First-principles data

formula & symmetry & system & experimental value & method & remark & cell volume per atom [A^3/atom] \\
\hline
δ-yttrium dihydride & - & - & volume = 12.02 Å³/atom (diffraction) & vdW-DF-C09 & - & 11.5 \\
TiZr$_2$Pt & Ama2 & - & - & r²SCAN+SOC & - & 18.7 \\
AgIn$_2$AsSe$_2$ & I$\bar{4}$m2 & - & - & PET-OMat-S (machine-learned potential) & - & 29.2 \\
BeLi$_2$Br$_4$ & I$\bar{4}$2m & - & - & r²SCAN+SOC & - & 26.3 \\
CdZnGe & Cmcm & - & - & BEEF-vdW & doubtful: it relaxed to a cell whose proportions differ from the given one's by over 8% & 23.0 \\
V$_5$Pd & Cmmm & - & - & MEAM (force field) & doubtful: it relaxed to a cell whose proportions differ from the given one's by over 8% & 14.1 \\
YAlCO & R$\bar{3}$m & - & - & r²SCAN & - & 13.4 \\
Al$_3$BP$_3$Sb & P3m1 & - & - & DFT-LDA & - & 19.6 \\
NaCaCdSb & F$\bar{4}$3m & - & - & MS2 & - & 26.9 \\
stannite Cu2ZnGeS4 & I-42m & - & - & MACE-MPA-0+D3(BJ) (machine-learned potential) & - & 18.4 \\
YAgOS & R$\bar{3}$m & - & - & GGA-PBEsol & - & 16.8 \\
beryllium oxide & P4$_2$/mnm & under biaxial strain of +1.2% in the (100) plane & unstrained BeO (P42/mnm): volume = 6.97 Å³/atom (diffraction) & Tersoff (force field) & - & 8.1 \\
ScAuSi & F$\bar{4}$3m & - & ScAuSi (P-6m2): volume = 17.42 Å³/atom (diffraction) & MS2 & - & 19.4 \\
Cu$_2$In$_4$SbPTe$_4$ & C222 & - & - & GGA-PBEsol & - & 29.6 \\
fluorite-type PtSn$_2$ & - & under biaxial strain of +2.4% in the (110) plane & unstrained PtSn2 (Fm-3m): volume = 22.19 Å³/atom (diffraction) & HSE & - & 23.1 \\
ordered GaP$_{0.4}$As$_{0.4}$Sb$_{0.2}$ & R3m & under biaxial strain of +1% in the (10$\bar{1}$0) plane & - & GGA-PBEsol & - & 23.0 \\
HfIr$_2$ & Cmmm & - & - & DFT-LDA & - & 15.5 \\
Nb$_3$CoAl$_3$Si$_2$ & P$\bar{6}$2m & - & - & r²SCAN & - & 14.6 \\
K$_2$BaTa$_2$O$_7$ & I4/mmm & under 16 GPa pressure & - & GGA-PBEsol & - & 13.0 \\
carbon & Fd$\bar{3}$m & - & volume = 5.67 Å³/atom (diffraction) & HSE & - & 5.6 \\
Cs$_5$CuSbAs & R3m & - & - & GGA-PBEsol & - & 39.7 \\
K2Te5 & C2/m & - & - & GGA-PBEsol & - & 36.0 \\
Sc$_6$In$_3$PN$_2$ & C2/m & - & - & PET-OMat-S (machine-learned potential) & - & 18.9 \\
delafossite ScCuO2 & R-3m & -0.8% uniaxial strain along [1-100] & unstrained ScCuO2 (R-3m): volume = 12.75 Å³/atom (diffraction) & r²SCAN & - & 12.7 \\